optB88-vdW run on SiSSe in P3m1 finished: calculated minimum direct energy gap = 1.468 eV
AM05 run on Sc2InGaO6 in R3 finished: calculated minimum direct energy gap = 3.253 eV
DFT-LDA run on Cu₂ScAlO₄ in P-3m1 finished: calculated minimum direct energy gap = 2.231 eV
DFT-LDA run on Mg₃Cd₅Te₈ in Pm finished: calculated minimum direct energy gap = 1.270 eV
GW (G0W0 from PBE) run on monoclinic NaOH in P2₁/m, +1.5% uniaxial strain along [010] finished: calculated minimum direct energy gap = 5.884 eV
HSE06 hybrid DFT run on Ba₂ZrTiO₆ in Fm-3m, +1.6% biaxial strain in the (110) plane finished: calculated minimum direct energy gap = 3.745 eV
DFT-LDA run on zinc-blende BP in F-43m, -3% biaxial strain in the (001) plane finished: calculated minimum direct energy gap = 3.336 eV [experiment: BP (F-43m): smallest direct gap 4.25 eV (film, photo- and electroreflectance)]
DFT (PBEsol) run on theta-Al2O3 in C2/m, +1.6% uniaxial strain along [010] finished: calculated minimum direct energy gap = 4.921 eV [experiment: unstrained Al2O3 (α, R-3c): band gap 8.7 eV (single crystal)]